Calculated properties

Compound, Symmetry, Case, Functional, Remark, Computed band gap [eV], measured
GaCuMg₄, I422, -, hybrid DFT (HSE06), -, 0.00, -
Si4CSn3, Cm, -, BEEF-vdW, -, 0.00, -
Cu2Co3PtAl2, Pmmm, on the lattice of Ir2Co3PtAl2, HISS, -, 0.00, -
AlCu₄Y₅, P4/mmm, cell parameters taken from Sc₅Cu₄Al, hybrid DFT (HSE06), -, 0.00, -
Ni₄AuHf, F4̄3m, -, hybrid DFT (HSE06), -, 0.00, -
C₈H₇BrO₂, P1̄, -, HSE06+D3(BJ), -, 3.38, -
Ga₇P₄Sb₃, R3m, +1.5% isotropic strain within the (112̄0) plane, DFT-PBEsol, -, 0.00, -
Pd₅Mn₃, P4/mmm, magnetic ordering: ferromagnetic, revTPSS, -, 0.00, -
ZnCrO₂, R3̄m, cell parameters taken from MoZnO₂, DFT (LDA), -, 0.00, -
Mg₄Na₂KCsP₄, I4mm, -, PBE0, -, 2.55, -
Pb₃SeSTe, C2/c, -, DFT (LDA), -, 0.31, -
C3H6MoN2O6, P21/m, -, DD-RSH-CAM, -, 5.97, -
Bi₂SbAsS₆Se₂, P1, cell parameters taken from In₂SbAsS₆Se₂, TPSSh, -, 2.23, -
AlIrTcTa, P4₂/mmc, -, PBEsol+DMFT, -, 0.00, -
2H-AlCuO₂, P6₃/mmc, -, DFT (r2SCAN), -, 2.26, -
AlLiS₂, I4̄2d, -, hybrid DFT (HSE06), -, 4.60, -
Au₂BaSi, P6₃/mmc, cell parameters taken from BaNi₂Si, hybrid DFT (HSE06), -, 0.00, -
NbTlK₂O₄, I4̄2m, -, DD-r2SCANH, -, 6.16, -
MgSiN₂, Cm, -, hybrid DFT (HSE06), -, 3.78, "MgSiN2 (wurtzite-type superstructure, orthorhombic, Pna21): band gap = 5.6 eV (powder, X-ray absorption and emission spectroscopy)"
Sn₄Mg₄TeSSe₆, Cm, cell parameters taken from Mg₄Zn₄TeSSe₆, hybrid DFT (HSE06), -, 0.60, -
Ba3Mg2Cu2Sb4, P-3m1, -, hybrid DFT (HSE06), "doubtful: the k-points may have missed a band edge, or a crossing of bands", 0.77, -
BiSc₄S₃, I4/mmm, "+2% uniaxial deformation along [110], cell otherwise fixed", DFT (LDA), -, 0.00, -
Rh₆CrY, P4/mmm, -, HSE12s, -, 0.00, -
MgSc4Ag2Zn, R-3m, -, hybrid DFT (HSE06), -, 0.00, -
Al₃GaP₂Sb₂, Amm2, -, hybrid DFT (HSE06), -, 1.13, -
TiVS3Se, Pm, -, DFT (LDA), -, 0.00, -
BiIn₅Ag₂Ni₂, P3m1, -3% isotropic strain within the (0001) plane, hybrid DFT (HSE06), -, 0.00, -
Hg₃BeTeSe₃, Cm, -, hybrid DFT (HSE06), -, 0.54, -
MoRu₂TiN₄, P3̄m1, cell parameters taken from CrRu₂MoN₄, DFT (r2SCAN), -, 0.00, -
SnCuAu₂, Fm3̄m, at 2 gigapascals, LAK, -, 0.00, -
CoV, Pm3̄m, +3% uniaxial deformation along [111], DFT (LDA), -, 0.00, -
InLa₆Ge₂, P6̄2m, cell parameters taken from La₆InSn₂, vdW-DF3-opt1, -, 0.00, -